Calculated properties

| formula | symmetry | case | method | remark | computed smallest direct gap [eV] | experiment |
|---|---|---|---|---|---|---|
| argutite (germanium dioxide) | - | (110) facet, 6.3 Å slab | HSE06@PBE | - | 3.582 | bulk GeO2 (rutile, P42/mnm): band gap 4.68 eV |
| HfSn3Se8 | P2/m | sheet, 2 layers | GGA-PBE | doubtful: the gap is so narrow that the bands may be crossed or inverted | 0.665 | - |
| orthorhombic SnSeS | Imma | (110) facet, 10.8 Å slab | GGA-PBE | - | 0.558 | - |
| monoclinic ZrSnS4 | P2/m | 2D sheet, layer count 5 | B3LYP | - | 1.970 | - |
| orthorhombic SnSi3 | Pmn21 | (100) facet, H-capped slab of thickness 10.1 Å | GLLB-SC | - | 1.625 | - |
| zinc-blende SiGe | - | (110) facet, H-capped slab of thickness 15.8 Å | GGA-PBE | - | 0.916 | - |
| tetragonal YOI (yttrium oxyiodide) | P4/nmm | - | DFT-LDA | - | 3.469 | - |
| monoclinic CsRbGa2S4 | C2 | (100) facet, 7.1 Å slab | PBE+D4 | - | 2.752 | - |
| rhombohedral Mg2PBr | R3m | (11-20) facet, 12.7 Å slab | HSE06@PBE | - | 1.755 | - |
| zinc-blende ZnS | F-43m | (110) surface, 11.4 Å film | PBE0@PBE | - | 4.278 | bulk ZnS (F-43m): band gap 3.7 eV (295 K, optical transmission) |
| tetragonal InAlSb2 | I-42d | - | HSE06@PBE | - | 1.212 | - |
| GaAl4AsSb4 | P1 | - | HSE06@PBE | - | 1.417 | - |
| K3P | P63/mmc | (10-11) surface, 8.9 Å film | PBE+D3 | doubtful: the gap is so narrow that the bands may be crossed or inverted | 0.037 | - |
| tetragonal KLaTiO4 | P4/nmm | (100) facet, 9.5 Å slab | GGA-PBEsol | - | 2.579 | bulk KLaTiO4 (P4/nmm): band gap 4.09 eV (powder) |
| tetragonal LaTeF | P4/nmm | (100) facet, 8.5 Å slab | PBE+D3(BJ) | - | 1.566 | - |
| H4NF-I | - | (10-10) facet, 11.3 Å slab | r²SCAN | - | 6.474 | - |